Q: What does SevenNet-0 (machine-learned potential) give for ordered InGa₀.₅Al₀.₅O₃ in Cm, monoclinic (-0.5% biaxial strain parallel to (010))?
A: The average volume per atom is 12.2 A^3/atom.

Q: What does r2SCAN+D3(BJ) give for C4H5BrN2O in P-1 (at 1 GPa)?
A: The average volume per atom is 10.1 A^3/atom.
In experiments on C4H5BrN2O (P-1) at ambient pressure, the volume is 11.53 Å³/atom (293 K, diffraction).

Q: What does r2SCAN+D3(BJ) give for the vanadium sulfide V₂S₅ in P2₁/m, monoclinic (under uniaxial strain of -0.5% in the [010] direction)?
A: The average volume per atom is 20.0 A^3/atom.

Q: What does r²SCAN give for the Y-Zr-Rh compound Y₃ZrRh₄ in P4/mmm, tetragonal?
A: The average volume per atom is 19.4 A^3/atom.

Q: What does PET-OMat-S (machine-learned potential) give for Na3InCl6 in R3 (at 2 GPa)?
A: The average volume per atom is 24.2 A^3/atom.

Task: estimate the r²SCAN result for Ti₂Zr₄BSb₂ in Amm2, orthorhombic (+2% biaxial strain parallel to (100)).
Answer: average volume per atom 19.7 A^3/atom

Q: What does PET-OMAD-S (machine-learned potential) give for the vanadium germanide VGe₂ in I4/mmm, tetragonal?
A: The average volume per atom is 14.3 A^3/atom.

Task: estimate the GGA-PBEsol result for ordered Sn₀.₄Ge₀.₆Se in Immm, orthorhombic (-3% biaxial strain parallel to (001)).
Answer: average volume per atom 22.5 A^3/atom

Task: estimate the GGA-PBEsol result for ordered MgHf₀.₅Zr₀.₅N₂ in P2/m, monoclinic (+1% biaxial strain parallel to (001)).
Answer: average volume per atom 11.4 A^3/atom

Q: What does r2SCAN+D3(BJ) give for CO₂-III in Cmce, orthorhombic (remark: doubtful: two programs disagree under rVV10)?
A: The average volume per atom is 13.9 A^3/atom.
Measurements on CO2 (Pa-3) find a volume of 14.82 Å³/atom (150 K, diffraction).

Task: estimate the SevenNet-0 (machine-learned potential) result for Mn3Fe2Co2 in R3m (-0.5% biaxial strain in the (0001) plane).
Answer: average volume per atom 10.7 A^3/atom

Task: estimate the r²SCAN result for GaB₅N₃P₃ in Cm, monoclinic.
Answer: average volume per atom 9.9 A^3/atom

Q: What does BLYP give for the titanium aluminum nitride Ti₇AlN₂ in Fm-3m, cubic?
A: The average volume per atom is 14.7 A^3/atom.

Task: estimate the HSE result for A15 RhCr₃ (-1% biaxial strain parallel to (001)).
Answer: average volume per atom 11.7 A^3/atom

Task: estimate the GGA-PBEsol result for Y₂C electride (-0.75% biaxial strain parallel to (10-10)).
Answer: average volume per atom 22.0 A^3/atom
When unstrained Y2C (R-3m) is measured, the volume is 22.71 Å³/atom (diffraction).

Q: What does GGA-PBEsol give for the Ag-Cd compound Ag₈Cd in I4/mmm, tetragonal?
A: The average volume per atom is 16.9 A^3/atom.

Q: What does GFN1-xTB (tight binding) give for the cobalt nickel silicide CoNiSi₂ in Pmc2₁, orthorhombic (-0.5% biaxial strain parallel to (001))?
A: The average volume per atom is 12.9 A^3/atom.

Q: What does SevenNet-0 (machine-learned potential) give for the barium zinc silicide BaZn₃Si in P4/nmm, tetragonal (remark: doubtful: it relaxed to a cell whose proportions differ from the given one's by over 8%)?
A: The average volume per atom is 22.0 A^3/atom.

Q: What does GGA-PBEsol give for the Ca-Ir-Zn-Pb compound Ca₂Ir₄ZnPb₃ in P-4m2, tetragonal?
A: The average volume per atom is 21.1 A^3/atom.

Q: What does GFN1-xTB (tight binding) give for the Pt-Pb compound Pt₇Pb in Fm-3m, cubic (-2% biaxial strain parallel to (110))?
A: The average volume per atom is 17.7 A^3/atom.

Q: What does GAM give for the Ta-Nb-W-Cr compound TaNb₂W₄Cr in R-3m, rhombohedral?
A: The average volume per atom is 16.2 A^3/atom.

Q: What does MACE-MPA-0 (machine-learned potential) give for Sc5SeP4 in R-3m?
A: The average volume per atom is 19.1 A^3/atom.

Task: estimate the GGA-PBEsol result for ZrRuCoGe in F-43m.
Answer: average volume per atom 14.3 A^3/atom

Q: What does SG4 give for the Fe-Ru-Al compound FeRu₃Al₁₂ in Amm2, orthorhombic (-0.75% biaxial strain parallel to (001))?
A: The average volume per atom is 16.4 A^3/atom.